[MACE-MPA-0 (machine-learned potential)] ScYAl₂O₆ (space group R3, rhombohedral): lowest zone-center optical phonon frequency (negative if imaginary) = 146.1 cm-1
[MACE-MPA-0 (machine-learned potential)] half-Heusler MnPtSb: atomic volume = 20.4 Å^3/atom [measured: volume 19.86 Å³/atom (diffraction)]
[DFT (LDA)] TiPS3 (space group R-3), on the lattice of TiPSe3: magnetization M = 0.04 Bohr magnetons per atom
[DFT-PBEsol] TaVNbCN2 (space group Amm2), +3% biaxial strain in the (010) plane: DOS near EF (about ±0.4 eV) = 0.295 states/eV per atom, E_strained − E_unstrained = 32.63 meV/atom, ⟨σ∥⟩ (tension positive) = 15.82 GPa
[rev-vdW-DF2] Si₂O₃H₂ (space group R3̄, rhombohedral), +2.4% [0001] uniaxial strain: calculated band gap Eg = 6.20 eV
[DFT (LDA)] SnGe₂S₃ (space group P4/mmm, tetragonal): heat of formation = -0.52 eV/atom
[DFT-PBEsol] Sn₂GeSiO₈ (space group Cmm2, orthorhombic): heat of formation = -1.94 eV/atom
[DFT-PBEsol] Li₂TaNbO₆ (space group R3̄, rhombohedral), (0001) in-plane biaxial strain of +1.6%: (0001) out-of-plane strain = -1.138 %
[DFT-PBE] Pb₂ZrNbO₆ (space group P4/mmm, tetragonal): crystallographic density Dx = 8.145 g/cc, average nearest-neighbor distance ⟨dNN⟩ = 2.223 angstrom, lattice parameter a = 4.136 angstrom, c lattice constant = 8.278 angstrom, mean distance between the lead site and the 12 closest atoms = 2.925 angstrom
[DFT-PBEsol] FeGa₂ (space group P4/mmm, tetragonal): DOS near EF (about ±0.2 eV) = 0.793 states/eV per atom, average Fermi velocity = 2.819 10⁵ m/s, spin polarisation near the Fermi level = -43.22 %, maximum spin magnetic moment on a single atom = 1.887 μ_B
[DFT-PBE] CaLaAlO₄ (space group I4mm, tetragonal), (110) in-plane biaxial strain of +3%: lattice parameter a = 3.757 angstrom, c lattice constant = 12.74 angstrom, crystallographic density Dx = 4.990 g/cc, average nearest-neighbor distance ⟨dNN⟩ = 2.108 angstrom, minimum first-shell distance around O = 1.890 angstrom, longest O–neighbour distance in the first coordination sphere = 2.381 angstrom
[DFT-PBE] DyPtBi (space group F4̄3m, cubic), (001) in-plane biaxial strain of +0.5% (remark: doubtful: the cells may be in different spin or electronic states, so their differences needn't come from the stated change): (001) out-of-plane strain = -0.476 %
[PET-OMat-S+D3(BJ) (machine-learned potential)] AlBNAs (space group P-6m2), -2% uniaxial strain along [11-20]: E_strained − E_unstrained = 6.351 meV/atom, uniaxial tensile stress (negative in compression) = -6.909 GPa
[vdW-DF2] NbW₃S₇Se (space group Cm, monoclinic), +1% [100] uniaxial strain: DOS near EF (about ±0.4 eV) = 0.238 states/eV per atom
[DFT-PBEsol] BaPbN2C2S2Cl2 (space group Pm), -2.4% uniaxial strain along [010]: atomic volume = 21.3 Å^3/atom
[SevenNet-l3i5 (machine-learned potential)] MgGe₂TeO₆ (space group Fm3̄m, cubic) (remark: without LO-TO splitting): highest Γ-point phonon frequency = 865 cm-1
[DFT-PBE] CuInSSe (space group R3m), +0.5% uniaxial strain along [11-20]: E_strained − E_unstrained = 0.076 meV/atom, uniaxial tensile stress (negative in compression) = 0.312 GPa
[CHGNet 0.3.0 (machine-learned potential)] Ta3SnS6 (space group P63/mcm), -3% biaxial strain in the (0001) plane, other dimensions held: E_strained − E_unstrained = 20.53 meV/atom, ⟨σ∥⟩ (tension positive) = -5.479 GPa
[DFT-PBE] InAlO₃ (space group R32, rhombohedral), lattice fixed to that of InGaO₃: lowest zone-center optical phonon frequency (negative if imaginary) = 130.7 cm-1, average ε∞ = 4.406, mean long-wavelength refractive index = 2.099, Δn (ne − no) = -0.078
[DFT-PBE] Ba₃Al₃SiGe₂ (space group R32, rhombohedral), (0001) in-plane biaxial strain of +3%: atomic volume = 29.7 Å^3/atom
[r²SCAN+D3(BJ)] C14 CaMg₂ (remark: doubtful: it includes the strain energy of another functional's geometry): heat of formation = -0.12 eV/atom [measured: formation enthalpy -40.18 kJ/mol (calorimetry)]
[DFT-PBEsol] MnCuCd₂ (space group P4/mmm, tetragonal), (001) in-plane biaxial strain of +2.4% (remark: doubtful): E_strained − E_unstrained = 1.172 meV/atom
[GW (G0W0 from PBE)] ordered Hf₀.₅Zr₀.₅O₂ (space group P4̄m2, tetragonal), +6.75% [001]/[110] shear strain: calculated min. direct gap = 6.033 eV
[DFT-r2SCAN] L12 TiPd3 (space group Pm-3m), on the lattice of TiZn3 (remark: doubtful): DOS near EF (about ±0.2 eV) = 0.312 states/eV per atom
[DFT-PBE] InGaAlP3 (space group Imm2), +1.5% biaxial strain in the (001) plane: atomic volume = 22.9 Å^3/atom
[DFT-r2SCAN] cubic perovskite SrNbO₃: Poisson's ratio (Voigt–Reuss–Hill average) = 0.298, longitudinal wave velocity of the polycrystalline aggregate = 7.312 km/s, transverse sound velocity vt of the polycrystalline aggregate = 3.922 km/s, elastic-constant Debye temperature TD = 552.2 K
[PBE+D3] InSbTe₃, sheet, +2% uniaxial strain along the shortest lattice vector: E_strained − E_unstrained = 1.145 meV/atom, σ2D (uniaxial, tensile positive) = 0.739 N/m
[DFT (LDA)] δ′-LiAl3 (space group Pm-3m), -0.75% uniaxial strain along [111]: DOS near EF (about ±0.2 eV) = 0.308 states/eV per atom, average Fermi velocity = 12.03 10⁵ m/s, E_strained − E_unstrained = 0.272 meV/atom, uniaxial tensile stress (negative in compression) = -0.839 GPa
[DFT-PBEsol] WCoGe₂Si₂ (space group P4/mmm, tetragonal), lattice fixed to that of WMoGe₂Si₂: c-axis resistivity–mean free path product = 22.61 10⁻¹⁶ Ω m²
[MACE-MPA-0 (machine-learned potential)] Ca₂HgGa₂O₆ (space group R3̄m, rhombohedral): heat of formation = -1.79 eV/atom
[DFT-PBEsol] NiCu₂Zn (space group P4/mmm, tetragonal), under 6 GPa pressure: DOS near EF (about ±0.2 eV) = 0.271 states/eV per atom, average Fermi velocity = 6.487 10⁵ m/s, directionally averaged bare plasma frequency = 6.009 eV, ħω_p,ab = 6.623 eV, c-axis unscreened plasma energy = 4.537 eV, orientation-averaged ρλ product = 11.04 10⁻¹⁶ Ω m²
[DFT-r2SCAN] Ga4SeS3, sheet, -0.8% uniaxial strain in its plane, at right angles to a shortest lattice vector (remark: doubtful): ionization potential (IP) = 6.37 eV